First-principles data

FeLa4S10Sb2 in Pbcm was studied in HSE06+D3, where its calculated direct band gap equals 2.01 eV.

Within CAM-B3LYP, B3NO10Pb3 in Pnma (structure relaxed at the r²SCAN level) is found to have a calculated direct band gap of 7.46 eV.

In the lab, Ni (Fm-3m) shows a longitudinal speed of sound of 5.6 km/s (isotropic), a transverse speed of sound of 2990 m/s (polycrystal, unmagnetized) and a Debye temperature of 450 K (fcc). Within LDA, Ni is found to have a compressional wave velocity v_p of 6.49 km s⁻¹, a transverse sound velocity of 3.44 km s⁻¹ and a Debye characteristic temperature of 525 K.

Experiment gives Ru2MnGa (Fm-3m) a = 5.992 Å (L21, 298 K). Within r²SCAN, Heusler Ru2MnGa in Fm-3m is found to have a lattice constant a of 5.969 Å.

Experiment gives BrK (Fm-3m) a = 6.59 Å (rock salt, single crystal, X-ray diffraction). rock salt BrK in Fm-3m was studied in optB86b-vdW, where its lattice constant a equals 6.560 Å.

In the lab, CeO2 (Fm-3m) shows a volume of 13.18 Å³/atom (298 K, diffraction). Within MS2, ceria (CeO2) is found to have a volume per atom of 13.2 Å3/atom.

When Sb2Te3 (R-3m) is measured, the bulk modulus is 36.1 GPa (alpha, rhombohedral, powder, equation of state from earlier experiments). Within r²SCAN, rhombohedral Sb2Te3 in R-3m is found to have a compression modulus of 21 GPa.

Experiment gives Cs2CuNbSe4 (Fddd) a volume of 33.39 Å³/atom (293 K, diffraction). Within rVV10, Cs2CuNbSe4 in Fddd is found to have a volume per atom of 33.5 Å3/atom.

In the lab, Cu2S4SnZn (I-4) shows a = 5.411, c = 10.831 Å (powder, XRD). Within PBE, kesterite Cu2S4SnZn is found to have a lattice constant a of 5.471 Å and a cell parameter along the c axis of 10.938 Å.

Measurements on GaSe2Tl (C2/c) find a = 10.772, b = 10.771, c = 15.636 Å (monoclinic layered, literature crystal structure, on the paper's own axes). Within revTPSS, monoclinic GaSe2Tl in C2/c is found to have a lattice constant a of 10.802 Å, a unit cell dimension b of 10.803 Å, a cell parameter along the c axis of 15.758 Å and a unit-cell angle β of 99.96 degrees.

As measured, O4VY (I41/amd) has a highest zone-centre phonon of 891.1 cm⁻¹ (Raman). zircon-type O4VY was studied in PBE0 (remark: without LO-TO splitting), where its highest phonon wavenumber at q = 0 (without LO–TO splitting) equals 940 1/cm.

Experiment gives IK (Fm-3m) a band gap of 6.0 eV (rocksalt). IK in Fm-3m (lattice parameters and atomic positions from r2SCAN+rVV10) was studied in LC-ωPBE, where its calculated direct band gap equals 9.89 eV.